Computed values

When ilmenite magnesium titanate (pressurized to 2.5 GPa) is calculated with PET-MAD-S 1.6 (machine-learned potential) (remark: without LO-TO splitting), the highest phonon wavenumber at q = 0 (without LO–TO splitting) is 705 cm-1. When MgTiO3 (R-3) at ambient pressure is measured, the highest zone-centre phonon is 714 cm⁻¹ (powder, 293 K, Raman spectroscopy). When CuAu-ordered GaAlN2 is calculated with vdW-DF (remark: without LO-TO splitting), the highest phonon wavenumber at q = 0 (without LO–TO splitting) is 662 cm-1.